{"formula": "trigonal ZnCdSSe", "sg": "No. 156", "case": "(0001)-plane biaxial strain: -2.25%", "xc": "PET-OMat-S (machine-learned potential)", "mean atomic volume [A^3/atom]": 24.1}
{"formula": "orthorhombic Sc4YN5", "sg": "No. 71", "xc": "PBE", "mean atomic volume [A^3/atom]": 12.2}
{"formula": "rhombohedral Lu2O3", "sg": "No. 148", "xc": "PBE", "remark": "doubtful", "mean atomic volume [A^3/atom]": 14.8, "expt.": "Lu2O3 (I213): volume 13.94 Å³/atom (diffraction)"}
{"formula": "monoclinic Pb3Se2Te", "sg": "No. 12", "case": "ordered C2/m structure", "xc": "LDA", "mean atomic volume [A^3/atom]": 28.7}
{"formula": "VNbTi2Si4", "sg": "Pmmm", "case": "at 2.5 GPa", "xc": "PET-OMat-S (machine-learned potential)", "mean atomic volume [A^3/atom]": 14.4}
{"formula": "rhombohedral MgY2P2Br2", "sg": "No. 160", "xc": "r2SCAN", "mean atomic volume [A^3/atom]": 28.7}
{"formula": "tetragonal Al2Ga3InP6", "sg": "No. 115", "case": "(110)-plane biaxial strain: -3%", "xc": "PBEsol", "mean atomic volume [A^3/atom]": 20.4}
{"formula": "monoclinic BiAuTe4", "sg": "No. 10", "xc": "PBEsol", "mean atomic volume [A^3/atom]": 29.9}
{"formula": "1T-HfSe2", "case": "(0001)-plane biaxial strain: +1.5%", "xc": "CHGNet 0.3.0+D3(BJ) (machine-learned potential)", "mean atomic volume [A^3/atom]": 24.3}
{"formula": "tetragonal Ti2CaSrO6", "sg": "No. 121", "case": "ε_[110] = +1%, uniaxial", "xc": "rigid-ion Morse (force field)", "mean atomic volume [A^3/atom]": 11.8}
{"formula": "α-Ti2O3", "case": "(10-10)-plane biaxial strain: -0.5%", "xc": "PBEsol", "mean atomic volume [A^3/atom]": 10.1, "expt.": "unstrained Ti2O3 (R-3c): volume 10.44 Å³/atom (diffraction)"}
{"formula": "Co4NiSi10", "sg": "Immm", "case": "at 4 GPa", "xc": "PBEsol", "mean atomic volume [A^3/atom]": 12.3}
{"formula": "EuFe6Al6", "sg": "Immm", "xc": "PBE+U", "mean atomic volume [A^3/atom]": 14.4}
{"formula": "Co3Al2GeO8", "sg": "Imm2", "xc": "r2SCAN", "remark": "doubtful", "mean atomic volume [A^3/atom]": 9.8}
{"formula": "monoclinic AlGaB2N4", "sg": "No. 8", "case": "Cm ordering, 54% unlike pairs", "xc": "PET-MAD-S 1.6 (machine-learned potential)", "mean atomic volume [A^3/atom]": 8.3}
{"formula": "tetragonal Ti5SiN8", "sg": "No. 82", "xc": "PBE", "mean atomic volume [A^3/atom]": 12.3}
{"formula": "tetragonal ScNa3F2Cl4", "sg": "No. 139", "xc": "PBE", "mean atomic volume [A^3/atom]": 30.6}
{"formula": "tetragonal Zr2PbCGe2", "sg": "No. 119", "xc": "PBEsol", "mean atomic volume [A^3/atom]": 21.9}
{"formula": "monoclinic CoIrSi2", "sg": "No. 4", "case": "ε_[100] = -2%, uniaxial", "xc": "PET-OMat-S (machine-learned potential)", "mean atomic volume [A^3/atom]": 12.3}
{"formula": "Si3C2Ge", "sg": "Cm", "xc": "PBEsol", "mean atomic volume [A^3/atom]": 13.0}
{"formula": "In2GaAlS6", "sg": "P-6m2", "xc": "PBE", "mean atomic volume [A^3/atom]": 21.4}
{"formula": "Hf3N2O3", "sg": "Cmcm", "case": "at 2 GPa", "xc": "PBE", "mean atomic volume [A^3/atom]": 13.9}
{"formula": "orthorhombic ordered W0.5Mo0.5N", "sg": "No. 58", "case": "(001)-plane biaxial strain: +0.8%", "xc": "PET-OMat-S (machine-learned potential)", "mean atomic volume [A^3/atom]": 10.2}
{"formula": "monoclinic ordered In0.875Al0.125N", "sg": "No. 6", "case": "(001)-plane biaxial strain: +1%", "xc": "r2SCAN", "mean atomic volume [A^3/atom]": 15.1}